Formula	Space group	System	Theory	Volume [Å³/atom]	lab value
bcc lithium	-	-	r2SCAN	21.0	volume = 21.63 Å³/atom (293 K, diffraction)
Ta4Co3	P6/mmm	-	r2SCAN	14.4	-
luzonite-type In0.25Ga0.75N	-	[110] axis strained uniaxially by +2%	GFN1-xTB (tight binding)	13.9	-
wurtzite magnesium selenide	P63mc	+2% biaxial strain parallel to (0001)	PBEsol+D3(BJ)	25.7	-